First-principles data

In3AlN4 (Pc), neutral N vacancy (site 3 of 4), 32-atom cell, from the pure elements
functional: PET-MAD-S 1.6 (machine-learned potential)
defect formation energy: 1.9 eV

rhombohedral YHBr₂ (R3m), neutral vacant H site (Va_H), 28 atoms per supercell, pure elements as reference
functional: SCAN+rVV10
defect formation energy: 1.2 eV

FePt5Ni6 (Immm)
functional: PBEsol
mean atomic volume: 13 Å3/atom

rhombohedral V₃Co₂Ga₂ (R3̄m), Ta-on-vanadium substitution (Ta_V) (next to 4 Co, 6 Ga and 4 V), site fraction 1/12
functional: r²SCAN
remark: doubtful
lattice parameter a: 4.163 Å
unit-cell parameter c: 17.92 Å
avg. dopant–NN distance (14 neighbors): 2.768 Å
relative change in volume per atom: 2.169 %

ilmenite-type zinc metasilicate (R3̄), In-on-Zn substitution (In_Zn), site fraction 1/8
functional: r²SCAN
remark: doubtful
total magnetic moment per cell: 0.481 μ_B
largest local spin magnetic moment μ_spin: 0.091 μ_B

Co2Au10In3Sn (Cm)
functional: HISS
remark: doubtful: it includes the strain energy of another functional's geometry
mixing energy relative to CoAu₅In₂ and CoAu₅Sn₂ in the Pm structure: -13.08 meV per atom

hexagonal Ta₄NbVN₆ (P6̄), neutral vacant Ta site (Va_Ta) (site 1 of 3), 36 atoms per supercell, pure elements as reference
functional: HSE06
remark: doubtful: it includes the strain energy of another functional's geometry
defect formation energy: 5.5 eV

tetragonal ZrIrPtZn (I4̄m2), (1 0 0) facet, 6.1 Å slab
functional: MGGAC
workfunction: 4.4 eV

Heusler Co₂FeSi
functional: PBEsol+DMFT
largest lasting magnetic moment of any d shell in the paramagnetic regime: 2.485 μ_B
maximum instantaneous local moment of a d shell: 2.698 μ_B

monoclinic HfZrS₃Te (P2/m), Sb-on-Hf substitution (Sb_Hf) (4-fold site), site fraction 1/4
functional: rVV10
substitutional energy: 3.8 eV

CaC2-type yttrium dicarbide, Ge-on-C substitution (Ge_C), site fraction 1/16
functional: r²SCAN
lattice parameter a: 3.688 Å
unit-cell parameter c: 6.350 Å
mean nearest-neighbor distance dNN of the dopant site: 1.805 Å
relative change in volume per atom: 3.389 %

trigonal BaMg₂FeH₈ (P3̄m1), (101̄0) facet, 7.8 Å slab
functional: r²SCAN
electron affinity: 2.0 eV

Cu2MnZrS4 (Fmm2), Cd substituting for Cu, 1 in 8
functional: LDA
calculated widest DOS gap near the Fermi level EF: 0.297 eV
calculated energy separation between the highest filled and lowest empty states: 0.000 eV

monoclinic Hf₅Te₆Se₂ (C2/m)
functional: MACE-MPA-0 (machine-learned potential)
vt (polycrystal): 1.445 km s⁻¹
Debye temperature (elastic): 158.5 K

orthorhombic MgZn₂S₂Se (Imm2)
functional: HSE06
calculated widest DOS gap near the Fermi level EF: 3.214 eV
calculated energy separation between the highest filled and lowest empty states: 3.214 eV

FeCo2Ni2 (R-3m), (10-11) surface, 6.4 Å film
functional: r²SCAN
electronic density of states near the Fermi level (within about 0.2 eV): 1.004 states/eV per atom
spin polarization ratio near the Fermi energy: -71.03 %
largest local spin magnetic moment μ_spin: 3.116 μ_B

monoclinic HfNb₃Pt₄Ge₄ (Pm)
functional: PBEsol
calculated E_gap: 0.0 eV

trigonal Ca₃LaZn₈ (P3), neutral vacant Zn site (Va_Zn) (site 1 of 4), 36 atoms per supercell, pure elements as reference
functional: HSE06
remark: doubtful: it includes the strain energy of another functional's geometry
defect formation energy: 1.5 eV

heterogenite (HCoO₂) (R3̄m)
functional: B1WC
calculated widest DOS gap near the Fermi level EF: 3.235 eV
calculated energy separation between the highest filled and lowest empty states: 3.235 eV

triclinic ordered InP₀.₇₅Sb₀.₂₅ (P1), neutral vacant In site (Va_In) (site 1 of 4), 32-site supercell
functional: r²SCAN
avg. 1NN radial relaxation around the defect (+ outward, − inward): -0.666 Å
largest displacement magnitude among host-lattice atoms: 2.373 Å

monoclinic CsKAgSb (P2₁/m), Si-on-Sb substitution (Si_Sb), site fraction 1/8
functional: HSE06
substitutional energy: 2.4 eV

Sc4Ge2O (I4/mmm), (100) surface, 8.3 Å film
functional: r2SCAN+rVV10
workfunction: 3.3 eV

Y5SnS4 (I4/m), (001) surface, 11.2 Å film
functional: HSE06
electronic density of states near the Fermi level (within about 0.2 eV): 0.261 states/eV per atom

monoclinic BiTe₂ (C2/m)
functional: r2SCAN+rVV10
calculated smallest valence-to-conduction band gap at the same k-point: 0.513 eV

Ti₂AlN MAX phase, Pb-on-Ti substitution (Pb_Ti), 25% Pb-doped
functional: HSE06
remark: doubtful: the average over energy may be far from the value at the Fermi level itself, and can even change the other way
electronic density of states near the Fermi level (within about 0.4 eV): 0.349 states/eV per atom

orthorhombic CaPtGa₂ (Cmcm)
functional: PBEsol
frequency of the lowest Γ-point optical mode (negative values denote imaginary frequencies): 78.92 cm-1

tetragonal Pt₂Sn (I4/mmm), (1 0 0) facet, 9.8 Å slab
functional: HSEsol
electronic density of states near the Fermi level (within about 0.2 eV): 0.330 states/eV per atom

orthorhombic Sr₂La₂O₅ (Cmce)
functional: N12-SX
calculated widest DOS gap near the Fermi level EF: 5.050 eV
calculated energy separation between the highest filled and lowest empty states: 5.050 eV

Sn2HgS3 (I4/mmm), (110) surface, 11.5 Å film
functional: r2SCAN+SOC
remark: doubtful: it includes the strain energy of another functional's geometry
surface formation energy: 0.0 J m⁻²

cubic strontium titanate (Pm3̄m)
functional: AM05
longitudinal acoustic velocity (polycrystalline average): 8.226 km s⁻¹
vt (polycrystal): 4.852 km s⁻¹
Debye temperature (elastic): 701.3 K
expt.: longitudinal speed of sound = 8.03 km/s (perovskite, isotropic aggregate value), transverse speed of sound = 4.77 km/s (perovskite, isotropic aggregate), Debye temperature = 515 K (from heat capacity below 9 K, on a single crystal)

ZrSn2S5Se (Cm), sheet, 2 layers
functional: r2SCAN+D3(BJ)
calculated E_gap: 0.8 eV

tetragonal Ru₄Ir₅ (I4/mmm), neutral vacant Ir site (Va_Ir) (next to 6 Ir and 6 Ru), Ru-rich limit, 27-atom supercell
functional: SevenNet-0 (machine-learned potential)
defect formation energy: 1.8 eV